Calculated properties

[DFT-r2SCAN] Au2Cu (Cmcm), +2% biaxial strain in the (001) plane (remark: doubtful: two programs disagree under PBEsol): unit-cell parameter b = 12.61 Å, c lattice constant = 4.056 Å, longest Au bond length in the first coordination shell = 3.004 Å
[r2SCAN+D3(BJ)] CH₃SiNO (Pnma, no. 62) (remark: doubtful): unit-cell parameter b = 6.270 Å, c lattice constant = 6.932 Å [lab value: a = 7.96, b = 6.52, c = 7.1 Å (single crystal, 138 K, single-crystal X-ray diffraction, on the paper's own axes)]
[DFT-r2SCAN] KHg₂PSe₄ (I222, no. 23) (remark: doubtful): unit-cell parameter b = 8.059 Å
[r2SCAN+D3(BJ)] C₁₆H₈N₂ (P1̄, no. 2): unit-cell parameter b = 8.303 Å, c lattice constant = 9.014 Å, mass per unit volume = 1.444 g/cm^3, mean nearest-neighbor separation = 1.170 Å, shortest H nearest-neighbour distance = 1.081 Å, longest H bond length in the first coordination shell = 1.083 Å [lab value: a = 3.798, b = 8.391, c = 9.099 Å (103 K, X-ray diffraction, on the paper's own axes)]
[DFT-r2SCAN] Al₂W₂O₇ (C2/m, no. 12) (remark: doubtful): unit-cell parameter b = 7.101 Å, c lattice constant = 5.029 Å, mean distance between the tungsten site and the 7 closest atoms = 2.102 Å
[HSE06+D3] CO₂-III (Cmce, no. 64), at 1 GPa (remark: doubtful: two programs disagree under rVV10): unit-cell parameter b = 4.797 Å, relative volume change = -9.454 %
[DFT-PBEsol] Au₃Ga (Immm, no. 71) (remark: doubtful): unit-cell parameter b = 4.205 Å
[HSE06+D3] CH₄N₂O (Pnma, no. 62), at 6 GPa (remark: doubtful: two programs disagree under rVV10): unit-cell parameter b = 7.102 Å, relative volume change = -19.55 %